Q: What does MACE-MPA-0 (machine-learned potential) give for TiNi2Cu (space group P4/mmm)?
A: The volume is 12.5 Å3/atom.

Q: What does WC give for tetragonal PtS (uniaxial ε_[100] = -1.5%, ε⊥ = 0)?
A: The frequency of the lowest Γ-point optical mode (negative values denote imaginary frequencies) is 105.6 cm-1.

Task: estimate the r2SCAN+rVV10 result for the calcium magnesium selenide CaMg5Se6 (space group C2/m, no. 12) (-0.5% equibiaxial strain in (100)).
Answer: volume 21.1 Å3/atom

Task: estimate the PBEsol result for ZrVPb (space group I4/mmm) (on the lattice of ZrVSb).
Answer: frequency of the lowest Γ-point optical mode (negative values denote imaginary frequencies) 68.74 cm-1

Q: What does HSE06 give for Cs2AuI (space group P4/mmm) (remark: without LO-TO splitting)?
A: The top zone-centre optical mode is 67 cm-1.

Task: estimate the HSE06 result for the zinc telluride ZnTe (space group F-43m, no. 216).
Answer: calculated minimum vertical band gap 2.236 eV
When ZnTe (F-43m) is measured, the band gap is 2.39 eV (2 K).

Task: estimate the PET-MAD-S 1.6 (machine-learned potential) result for the Ba-Y compound Ba3Y (space group P4/mmm, no. 123).
Answer: E_form 0.18 eV/atom

Q: What does r2SCAN+D3(BJ) give for Na2HOBr (space group P21/m, no. 11)?
A: The average electronic part of the relative permittivity is 2.589 and the orientationally averaged refractive index in the long-wavelength limit is 1.609.

Task: estimate the r2SCAN result for the Mg-Ni compound MgNi5 (space group Cmmm, no. 65).
Answer: mean density of states in a window of roughly ±0.2 eV centred on EF 0.900 states/eV per atom, spin polarization near EF -63.62 % and largest single-site spin moment (m_max) 0.660 Bohr magnetons

Q: What does EAM (force field) give for D0a TiCu3 (uniaxial ε_[100] = -1.5%, ε⊥ = 0)?
A: The ΔE vs. the undeformed cell is 2.021 meV per atom and the applied uniaxial stress (σ > 0 for tension) is -3.348 GPa.

Task: estimate the PBEsol result for GaAlNAs (space group P3m1) (at 3 GPa).
Answer: room-temperature resistivity 38.5 μΩ·cm

Task: estimate the HSE06 result for the Sc-Pt-Ga compound ScPtGa (space group P-6m2, no. 187).
Answer: frequency of the lowest Γ-point optical mode (negative values denote imaginary frequencies) 105.6 cm-1

Task: estimate the BEEF-vdW result for the lanthanum lead oxide LaPbO (space group P4/nmm, no. 129).
Answer: volume 25.1 Å3/atom

Q: What does PBEsol give for the Lu-Pd-Al compound Lu2PdAl6 (space group P-3m1, no. 164) (remark: without LO-TO splitting)?
A: The top zone-centre optical mode is 352 cm-1.

Q: What does vdW-DF2 give for Mg3Zn3S2Se4 (space group Cm, no. 8)?
A: The volume is 25.3 Å3/atom.

Task: estimate the SevenNet-0 (machine-learned potential) result for Bi2Se2Te (space group I4/mmm, no. 139) (remark: doubtful: it relaxed to a cell whose proportions differ from the given one's by over 8%).
Answer: E_form -0.13 eV/atom
When Bi2Se2Te (R-3m) is measured, the formation enthalpy is -128 kJ/mol, or -0.265 eV/atom.